Computed values

## AgIn₃Sb₃ (space group I4mm, no. 107), at p = 3 GPa
DFT (PBEsol) results
lattice constant a: 3.213 Å
lattice constant c: 31.75 Å
density: 8.285 g/cm³
mean distance to the nearest neighbour: 3.096 Å
shortest distance from Ag to its first shell of neighbours: 2.933 Å
longest distance from Ag to its first shell of neighbours: 3.213 Å

## monoclinic benzene (C₆H₆) (space group P2₁/c, no. 14)
r2SCAN+rVV10 results
calculated band gap: 4.62 eV

## β′-TaRu, (100) in-plane biaxial strain of -0.5%
DFT (r2SCAN) results
lattice constant c: 3.380 Å
density: 14.91 g/cm³
mean distance to the nearest neighbour: 2.739 Å
shortest distance from Ru to its first shell of neighbours: 2.739 Å
longest distance from Ru to its first shell of neighbours: 3.380 Å
strain normal to the (100) plane: 0.500 %
measured: unstrained TaRu (L1_0, P4/mmm): density 14.83 g/cm³; unstrained TaRu (P4/mmm): a = 3.053, c = 3.389 Å (diffraction)

## ordered Sn₀.₂₅Ge₀.₇₅Se₀.₅Te₀.₅ (space group R3m, no. 160)
N12 results
calculated smallest direct gap: 0.519 eV

## CH₆BF₄N₃ (space group R3m, no. 160)
r2SCAN+D3(BJ) results
lowest optical phonon at the zone centre (negative if imaginary): 45.85 cm⁻¹

## ordered Ga₀.₂Al₀.₈P₀.₈As₀.₂ (space group R3m, no. 160)
MS2 results
calculated band gap: 1.73 eV

## Cu₅Ge (space group R32, no. 155)
MACE-MPA-0 (machine-learned potential) results
formation energy: -0.01 eV per atom

## CsIO₃ (space group R3m, no. 160)
PBEsol+D3(BJ) results
remark: without LO-TO splitting
highest zone-center phonon frequency: 714 cm⁻¹

## As₅P₃ (space group P1, no. 1), ordering with P1 symmetry, 75% of pairs unlike
HSE06+D3(BJ) results
calculated band gap: 0.35 eV

## Ba₃SnTe₃S (space group Cm, no. 8)
hybrid DFT (HSE06) results
calculated band gap: 1.78 eV

## Ti3MoAl2 (space group P4/mmm)
DFT (PBEsol) results
density of states within about 0.2 eV of the Fermi level: 0.654 states/eV per atom

## Sc₃Pt₄Zn₂ (space group C2/m, no. 12)
DFT-LDA results
density of states within about 0.2 eV of the Fermi level: 0.447 states/eV per atom